First-principles data

DFT-LDA run on stishovite (SiO₂), +1.2% [110] uniaxial strain finished: mean atomic volume = 7.7 Å³/atom [experiment: unstrained SiO2 (P42/mnm): volume 7.79 Å³/atom (diffraction)]
r²SCAN run on CdS (P6₃/mmc, hexagonal) finished: mean atomic volume = 20.7 Å³/atom [experiment: CdS (F-43m): volume 24.81 Å³/atom (diffraction)]
r²SCAN run on Hf₅AlSiC₃ (R3m, rhombohedral) finished: mean atomic volume = 15.3 Å³/atom
r²SCAN run on Co₃Pt₃Al₂ (Fmmm, orthorhombic), spin-restricted finished: mean atomic volume = 12.8 Å³/atom
PET-OMAD-S (machine-learned potential) run on AlSn (P-6m2, hexagonal), -4.5% [0001] uniaxial strain finished: mean atomic volume = 23.9 Å³/atom
SevenNet-l3i5 (machine-learned potential) run on chalcopyrite AgInSe₂, external pressure of 1.5 GPa finished: mean atomic volume = 28.1 Å³/atom [experiment: AgInSe2 (I-42d) at ambient pressure: volume 27.27 Å³/atom (diffraction)]
MACE-MPA-0 (machine-learned potential) run on CuAu-ordered GaAlN2 (P-4m2) finished: mean atomic volume = 11.2 Å³/atom
Stillinger-Weber (force field) run on HgCdSeTe (P3m1) finished: mean atomic volume = 30.7 Å³/atom
PBE+U run on KNiFeF₆ (C2/c, monoclinic) finished: mean atomic volume = 15.6 Å³/atom
DFT-LDA run on SnPbSi (Cm) finished: mean atomic volume = 29.1 Å³/atom
PET-OMat-S (machine-learned potential) run on Hf₃NiSi₄ (Pm, monoclinic), +0.75% biaxial strain parallel to (010) finished: mean atomic volume = 16.4 Å³/atom
SevenNet-0 (machine-learned potential) run on YScO3 (Pnma) finished: mean atomic volume = 12.6 Å³/atom